First-principles data

According to HSE, D019 Mg3Y (P63/mmc) has a computed energy band gap of 0.0 eV.

At the GGA-PBEsol level, Ti₂Si₃C₅ (R3m, No. 160) shows a computed direct band gap of 1.332 eV.

According to PET-OMAD-S+D3(BJ) (machine-learned potential), BF₂ (P2₁/c, No. 14) has an average volume per atom of 14 Å^3/atom. Experiment gives BF2 (P21/c) a volume of 14.07 Å³/atom (diffraction).

At the HSE level, Pt₂NiZn (Cmmm, No. 65) shows a B0 of 215 GPa.

According to HSE, HfNb₃Ta₄Ge₄ (Amm2, No. 38) has a density of states within about 0.4 eV of the Fermi energy of 0.368 states/eV per atom.

At the PET-OMat-S (machine-learned potential) level, Mo₃RhAl₄ (Cmmm, No. 65) shows an E_form of -0.3 eV atom⁻¹.

At the DFT-LDA level, Cu₂AlBSe₄ (I-4, No. 82) (remark: doubtful: it includes the strain energy of another functional's geometry) shows an E_form of -0.3 eV atom⁻¹.

According to vdW-DF-C09, Y2RuNi3 (R-3m) has an average volume per atom of 15 Å^3/atom.

At the GGA-PBEsol level, HfAg3S4 (P-43m) shows a B0 of 27 GPa.

According to LAK, NbCo₄Al (F-43m, No. 216) (remark: doubtful: it includes the strain energy of another functional's geometry) has an E_form of 0.2 eV atom⁻¹.

According to PBEsol+U, paramontroseite VO₂ (Pnma, No. 62) (+1.2% equibiaxial strain in (010)) has a magnetization M of 0.3 μ_B/atom.

According to PET-OMAD-S (machine-learned potential), Au₆In (C2/m, No. 12) has a Debye temperature derived from elastic moduli of 137.5 K.

According to HSE, ZrPd₅Ga (P4/mmm, No. 123) has a density of states within about 0.2 eV of the Fermi energy of 0.140 states/eV per atom.

According to RPA@r2SCAN, CsKPH (P3m1, No. 156) has an E_form of -0.4 eV atom⁻¹.

At the HISS+SOC level, Ta₃Nb₄ (I4/mmm, No. 139) (-0.8% equibiaxial strain in (001)) shows an average volume per atom of 18 Å^3/atom.

At the r²SCAN level, LaScO3 (R3c) shows a crystal density of 5.772 g/cm³, a mean distance to the closest neighbouring atom of 2.138 Å, an a-axis length of 5.761 Å, a cell parameter along the c axis of 13.92 Å and a mean distance between the lanthanum site and the 6 closest atoms of 2.553 Å. Experiment gives LaScO3 (perovskite, Pnma) a density of 5.786 g/cm³ (from unit-cell volume).